LaPt2B (P6222): calculated and measured properties

### Lattice constant c
| source | value | notes |
|---|---|---|
| PBE | 8.015 Å | calculated |
| experiment | 7.898 Å | diffraction |

### Volume
| source | value | notes |
|---|---|---|
| PET-OMAD-S (machine-learned potential) | 17.27 Å³/atom | calculated |
| SevenNet-l3i5 (machine-learned potential) | 17.93 Å³/atom | calculated |
| r2SCAN | 17.75 Å³/atom | calculated |
| PBE | 17.9 Å³/atom | calculated |
| r2SCAN+rVV10 | 17.51 Å³/atom | calculated |
| experiment | 17.38 Å³/atom | diffraction |

### Lattice constant a
| source | value | notes |
|---|---|---|
| PBE | 5.564 Å | calculated |
| experiment | 5.522 Å | diffraction |